| formula | space group | case | theory | volume [A^3/atom] | lab value |
|---|---|---|---|---|---|
| BaSrCu2Zn2 | P-3m1 | - | PET-OMAD-S (machine-learned potential) | 24.1 | - |
| InS | Pnnm | - | r²SCAN+D3(BJ) | 23.8 | volume 23.29 Å³/atom (diffraction) |
| Cd3HgS3Te | Pc | - | PBEsol | 26.9 | - |
| Na2SnGeBr6 | R3 | - | MACE-MPA-0+D3(BJ) (machine-learned potential) | 30.6 | - |
| InAl2Se3 | C2/m | - | HSE06+D3(BJ) | 25.3 | - |
| Fe2CoPd | Cmmm | - | PBEsol | 12.1 | - |
| cubic tungsten trioxide | - | +3.6% equibiaxial strain in (111) | PBEsol+SOC | 14.1 | unstrained WO3 (P21/c): volume 13.24 Å³/atom (diffraction) |
| MgV2O6 (magnesium metavanadate) | C2/m | at 8 GPa | r2SCAN | 10.3 | MgV2O6 (C2/m) at ambient pressure: volume 11.28 Å³/atom (diffraction) |
| SrCaPt2Al | Imm2 | - | PET-MAD-S 1.6 (machine-learned potential) | 22.6 | - |
| LiZrIrGe | F-43m | - | MS2 | 15.0 | - |
| C (carbon) | Fd-3m | - | PET-OMat-S (machine-learned potential) | 5.7 | volume 5.67 Å³/atom (diffraction) |
| FrLiZnTeSe | C222_1 | - | PBEsol | 28.4 | - |